Q: What does PBEsol give for cubic Co7Ge6Ti4 (Im-3m) (under uniaxial strain of +2% in the [111] direction, other dimensions fixed)?
A: The energy relative to the unstrained cell is 5.410 meV/atom and the uniaxial stress, positive in tension is 6.655 GPa.

Task: estimate the PET-OMat-S (machine-learned potential) result for PbMgSSe (R3m).
Answer: shear modulus (Hill average) 11.11 GPa, Young's modulus (Hill average) 30.33 GPa, elastic constant C11 55.97 GPa, elastic constant C12 31.19 GPa, elastic constant C13 21.45 GPa and elastic constant C33 76.08 GPa

When unstrained FLi (Fm-3m) is measured, the volume is 8.17 Å³/atom (diffraction).
Q: What does LDA give for FLi (+0.8% uniaxial strain parallel to [001])?
A: The volume is 8 Å³ per atom.

Task: estimate the PBE result for Ru2CoNi (P4/mmm) (remark: doubtful: the cell is unstable against strain in DFT).
Answer: elastic constant C11 175.7 GPa, elastic constant C12 313.8 GPa, elastic constant C13 223.7 GPa, elastic constant C33 264.9 GPa and elastic constant C44 158.7 GPa

Task: estimate the r2SCAN result for tetragonal AlGaMgSe4 (I-4).
Answer: mean electron mass 0.24 electron masses

Q: What does PBEsol give for monoclinic Al3As2In3P4 (Cm) ((010)-plane biaxial strain: +1.6%, cell clamped out of plane)?
A: The hole mass (harmonic mean over directions) is 0.220 m_e, the energy relative to the unstrained cell is 6.168 meV/atom and the mean in-plane stress, positive in tension is 2.562 GPa.

Task: estimate the PBE result for orthorhombic HfO8SiSn2 (Cmm2).
Answer: volume 11 Å³ per atom

Task: estimate the PBE result for orthorhombic AgAu2In (Pmm2).
Answer: density of states within about 0.2 eV of the Fermi level 0.265 states/eV per atom and mean Fermi velocity 11.29 10⁵ m/s